Compound, Space group, System, Method, Remark, Result, observed
fluorite-type SnO2, -, -, GGA-PBE, -, average volume per atom 11.2 Å³/atom, SnO2 (P42/mnm): volume = 11.92 Å³/atom (diffraction)
BiSbTe3, -, freestanding sheet, HSE06@PBE, -, calculated minimum direct band gap 1.425 eV, -
Mo3WSe8, Pmm2, -0.75% (010) biaxial strain, CHGNet 0.3.0+D3(BJ) (machine-learned potential), -, "E(ε) − E(0) 1.731 meV per atom; average in-plane normal stress (+ tensile, − compressive) -1.882 GPa", -
Ti2ZnN2, P4mm, -, PET-OMAD-S (machine-learned potential), -, VRH shear modulus G 30.17 GPa; modulus of elasticity (Hill average) 82.63 GPa; C11 196.3 GPa; C12 155.3 GPa; C13 51.40 GPa; C33 121.5 GPa, -
TiW, P4/mmm, -, MACE-MPA-0 (machine-learned potential), -, enthalpy of formation 0.17 eV/atom, -
MoCuAl10, R-3, -, EAM (force field), without LO-TO splitting, top zone-centre optical mode 292 1/cm, -
Ru2CTe, Pmn21, -, PET-OMAD-S (machine-learned potential), -, average volume per atom 15.2 Å³/atom, -
SrPbTi2O6, P4/mmm, -0.75% (001) biaxial strain, GGA-PBE, -, "E(ε) − E(0) 1.557 meV per atom; average in-plane normal stress (+ tensile, − compressive) -2.569 GPa", -
PbSb2O6-type SrSb2O6, -, -, GLLB-SC, doubtful, hole effective mass mh* harmonically averaged over directions 5.107 m₀, -
NaAgCl2, P4/mmm, -, GGA-PBEsol, -, VRH shear modulus G 13.10 GPa; modulus of elasticity (Hill average) 35.57 GPa; C11 57.40 GPa; C12 39.67 GPa; C13 27.21 GPa, -
SnOS, P4/nmm, -, PBE+D3(BJ), -, density of states N(E) averaged over approximately EF ± 0.2 eV 0.439 states/eV per atom, -
CoIr, P-3m1, -, vdW-DF-cx, -, density of states N(E) averaged over approximately EF ± 0.2 eV 1.040 states/eV per atom; spin polarization near the Fermi level -8.70 %; maximum site-projected spin moment 1.627 Bohr magnetons, -
W2Mo2S7Se, Pm, -0.8% (001) biaxial strain, vdW-DF2, -, hole effective mass mh* harmonically averaged over directions 0.815 m₀, -
NbW2MoSe8, Imm2, +2.25% (010) biaxial strain, PBE+D3(BJ), -, average volume per atom 20.8 Å³/atom, -
ZnLa4HgSe8, I-4, +1% biaxial strain in the (001) plane, GGA-PBE, -, out-of-plane strain normal to (001) -1.015 %, -
B2 TiRu, -, -, optB88-vdW, -, average volume per atom 14.6 Å³/atom, volume = 14.42 Å³/atom (diffraction)
SnSi3, Pmma, +4.5% [010] uniaxial strain, GGA-PBE, -, average volume per atom 24.1 Å³/atom, -
HfZrCN, P4/mmm, -, PET-OMAD-S (machine-learned potential), without LO-TO splitting, top zone-centre optical mode 568 1/cm, -
CdTe, -, -0.8% [001] uniaxial strain, r²SCAN, without LO-TO splitting, top zone-centre optical mode 137 1/cm, unstrained CdTe (F-43m): highest zone-centre phonon = 141 cm⁻¹ (Raman scattering)
L12 TaIr3, Pm-3m, -, MACE-MPA-0 (machine-learned potential), -, average volume per atom 15.1 Å³/atom, volume = 14.67 Å³/atom (diffraction)
HfTi2Nb2N5, R3m, +1% [0001] uniaxial strain, GGA-PBE, -, average volume per atom 10.6 Å³/atom, -
Ta2V2CN3, P3m1, on the lattice of Ta2Nb2CN3, GGA-PBE, -, average nearest-neighbor distance 2.188 Å; mean bond length between the V site and its 6 nearest neighbours 2.188 Å, -
berlinite AlPO4, -, -, DFT-LDA, -, calculated Eg 5.36 eV, AlPO4 (phase not stated): optical gap = 8.1 eV
In2GaAl3Sb3As3, Cm, -, SevenNet-l3i5 (machine-learned potential), -, VRH shear modulus G 20.70 GPa; modulus of elasticity (Hill average) 54.64 GPa; ν_VRH 0.320; HV (empirical estimate) 3.125 GPa; aggregate compressional wave velocity VP 4.074 km s⁻¹; transverse elastic wave velocity in the polycrystal 2.095 km s⁻¹, -
PtPdGe2, Pmn21, +2% uniaxial strain along [100], GGA-PBE, -, average volume per atom 16.8 Å³/atom, -
Ti3AlC2, P63/mmc, -1.5% [0001] uniaxial strain, GGA-PBEsol, -, average volume per atom 12.3 Å³/atom, -
FeSn2, I4/mcm, AFM stacking of FM (001) layers, GGA-PBEsol, -, calculated Eg 0.00 eV, -
In2GaAlO4, P-3m1, -, MACE-MPA-0 (machine-learned potential), -, lowest q = 0 optical phonon frequency ν_opt (minus sign if imaginary) 43.00 1/cm, -
Ni6GeSi, P4/mmm, -1% (001) biaxial strain, DFT-LDA, "doubtful: the average over energy may be far from the value at the Fermi level itself, and can even change the other way", density of states N(E) averaged over approximately EF ± 0.2 eV 0.457 states/eV per atom, -
GeSc2Se4, -, "freestanding sheet, strained +1.5% along both in-plane axes", r2SCAN+rVV10, -, E(ε) − E(0) 3.556 meV per atom; avg. in-plane σ2D (tension > 0) 2.214 N/m, -
Ga3Zn, Pm-3m, -, AM05, -, enthalpy of formation 0.03 eV/atom, -
Fe2PtNi, R3m, -, EAM (force field), -, incompressibility 151 GPa, -